DFT results

Calculations on ordered Sn₀.₁₂₅Ge₀.₁₂₅Si₀.₇₅ in Pmm2 (+1.5% shear strain between [010] and [001]) with HSE06 yield a calculated minimum vertical band gap of 0.846 eV, a ΔE vs. the undeformed cell of 1.081 meV atom⁻¹ and a shear stress component of 1.049 GPa.
With HISS+SOC, we obtain for Ba2MgIn3 in Cm a calculated Eg of 0.0 eV.
With SOGGA, we obtain for ordered W₀.₈Mo₀.₂ in C2/m a mean atomic volume of 16 Å³/atom.
Calculations on Al₃PtTaTi in Amm2 with LDA yield a D(E) averaged from about 0.2 eV below to about 0.2 eV above EF of 0.464 states/eV per atom.
Calculations on B20 nickel monosilicide in P2₁3 (-1.2% uniaxial strain along [111]) with AM05 yield a D(E) averaged from about 0.2 eV below to about 0.2 eV above EF of 0.326 states/eV per atom, a ΔE vs. the undeformed cell of 1.082 meV atom⁻¹ and a σ (uniaxial, tension positive) of -2.447 GPa.
Calculations on BCd₂Cl₂O₃Rb in R32 with HISS yield an electron band mass of 0.54 m₀.
With PBEsol, we obtain for Ba₃S₆Ti₂ in I4/mmm (+1% biaxial strain in the (001) plane) a wavenumber of the lowest-lying optical phonon at the Brillouin zone centre (negative if imaginary) of 48.51 1/cm.
Calculations on AgCaO₂ in P4/mmm with PBEsol yield a crystal density of 5.663 g/cm³, a mean nearest-neighbor separation of 2.185 Å, a cell parameter a of 4.105 Å, a length of lattice vector c of 3.131 Å and an average distance from the Ca site to its 8 nearest neighbors of 2.581 Å.
Calculations on Al₂Se₅ in I4/m (-1% biaxial strain in the (001) plane) with PET-MAD-S 1.6 (machine-learned potential) yield a ΔE vs. the undeformed cell of 0.683 meV atom⁻¹ and a half-trace of the in-plane stress tensor (compression negative) of -0.446 GPa.
Calculations on CSi₇ in P4̄m2 with SevenNet-l3i5 (machine-learned potential) yield a mean atomic volume of 18 Å³/atom.
With PBEsol, we obtain for GaIn₆Sb₇ in R3m a formation energy of -0.1 eV per atom.
With r2SCAN, we obtain for ordered InAs₀.₅P₀.₅ in Cm an ω_max(Γ) of the simulation cell of 313.0 1/cm and a mixing enthalpy with respect to P63mc InP and P63mc InAs of 5.665 meV atom⁻¹.
With r2SCAN, we obtain for FeY₃Zn₂ in P4/mmm (remark: without LO-TO splitting) a highest optical phonon frequency at Γ of 160 1/cm.
With HSE06, we obtain for MgPd₂Ru in P4/mmm a wavenumber of the lowest-lying optical phonon at the Brillouin zone centre (negative if imaginary) of 115.8 1/cm.
Calculations on SrSeO₄ (strontium selenate) in I4₁/a (-1.5% biaxial strain in the (001) plane) with HSE06+BSE yield a binding energy of the lowest Q = 0 exciton of 1.714 eV and a n(589 nm) with excitonic effects of 1.815.
With MACE-MPA-0 (machine-learned potential), we obtain for TeO₃ (tellurium trioxide) in R3̄c (-4.5% biaxial strain in the (11-20) plane) a mean atomic volume of 11 Å³/atom. Experimentally, unstrained TeO3 (R-3c) has a volume of 11.35 Å³/atom (diffraction).
With r2SCAN, we obtain for ordered Ta₂.₅Nb₁.₅Au in Amm2 a crystal density of 14.71 g/cm³, a mean nearest-neighbor separation of 2.829 Å, a cell parameter a of 3.472 Å, a length of lattice vector b of 4.466 Å, a length of lattice vector c of 22.98 Å and a mean separation ⟨d⟩ between tantalum and its 14 closest neighbors of 3.045 Å.
Calculations on AgLuSSe in R3̄m (+3% biaxial strain in the (11-20) plane, other dimensions held) with r2SCAN+D3(BJ) yield a ΔE vs. the undeformed cell of 18.00 meV atom⁻¹ and a half-trace of the in-plane stress tensor (compression negative) of 4.053 GPa.
Calculations on Al₅As₅InSb in Cm with PBEsol yield a bulk modulus K of 60 GPa.
With PET-OMAD-S (machine-learned potential), we obtain for GaMgZn in F4̄3m a mean atomic volume of 19 Å³/atom.
Calculations on Al₂GaN₃ in P6₃mc (at 12 GPa) with r2SCAN (remark: without LO-TO splitting) yield a highest optical phonon frequency at Γ of 916 1/cm.
Calculations on FrYSe2 in R-3m (+1.6% uniaxial strain along [11-20], other dimensions held) with r2SCAN+SOC yield a calculated Eg of 2.1 eV.
With HSE06, we obtain for Br₅ClK₂Ru in I4mm a formation energy of -1.2 eV per atom.
Calculations on Al₂As₃Ga₂Sb in Fmm2 with HISS yield a mean atomic volume of 24 Å³/atom.
With r2SCAN, we obtain for stannite-type silver zinc tin sulfide (+1% biaxial strain in the (110) plane, other dimensions held) (remark: without LO-TO splitting) a highest optical phonon frequency at Γ of 331 1/cm.
Calculations on Ga₂InN₄Sc in I4̄ with PBEsol yield a calculated minimum vertical band gap of 2.012 eV.
Calculations on zinc-blende cadmium sulfide in F4̄3m (+1% uniaxial strain along [001]) with rVV10 yield a mean atomic volume of 26 Å³/atom. In the lab, unstrained CdS (F-43m) shows a volume of 24.81 Å³/atom (diffraction).
With r2SCAN, we obtain for AuLiMoO₄ in I4̄ a mean atomic volume of 16 Å³/atom.
Calculations on In₂O₃S₃Si₂ in P1 (+2% uniaxial strain along [001], other dimensions held) with B3PW91 yield a calculated Eg of 3.1 eV.
Calculations on As₄Mg₃Na₂Rb₂Zn in Fmm2 with PBEsol yield an electron band mass of 0.10 m₀.
With PBEsol+DMFT, we obtain for IrCoCuAl in F-43m a largest paramagnetic-state d-shell local moment at long times of 0.697 μ_B, a maximum instantaneous local moment of a d shell of 1.521 μ_B and a quasiparticle mass enhancement of 1.739.
With r2SCAN+D3(BJ), we obtain for Se (selenium) in P3₂21 a crystal density of 4.602 g/cm³, a mean nearest-neighbor separation of 2.352 Å, a cell parameter a of 7.804 Å, a length of lattice vector c of 4.862 Å and a shortest interatomic distance involving Se of 2.346 Å. Experimentally, Se (phase not stated) has a density of 4.8 g/cm³ (given as specific gravity).